Simulation summary

BaHfV2O8 (P-3m1), +2% (10-10) biaxial strain
functional: PBEsol
remark: without LO-TO splitting
highest zone-center phonon frequency: 968 cm-1

In6WO12 (R-3), -3% (0001) biaxial strain
functional: r²SCAN
remark: without LO-TO splitting
highest zone-center phonon frequency: 829 cm-1

Ti3Fe2Zn (P4/mmm), external pressure of 5 GPa
functional: HSEsol
remark: without LO-TO splitting
highest zone-center phonon frequency: 390 cm-1

NiRu (Pm-3m), on the lattice of NiMn
functional: PET-OMat-S (machine-learned potential)
remark: without LO-TO splitting
highest zone-center phonon frequency: 219 cm-1

BS (Fmm2)
functional: SevenNet-0+D3(BJ) (machine-learned potential)
remark: without LO-TO splitting
highest zone-center phonon frequency: 776 cm-1
observed: BS (rhombohedral, gamma-GaS type, R-3m): highest zone-centre phonon 1047 cm⁻¹ (powder, 300 K, Raman spectroscopy)

BaAg3Si (R3m)
functional: PBEsol
remark: without LO-TO splitting
highest zone-center phonon frequency: 296 cm-1

In4PAsSb2 (R3m)
functional: PBEsol
remark: without LO-TO splitting
highest zone-center phonon frequency: 293 cm-1

Cd3Zn2SSe4 (R3m)
functional: r²SCAN
remark: without LO-TO splitting
highest zone-center phonon frequency: 288 cm-1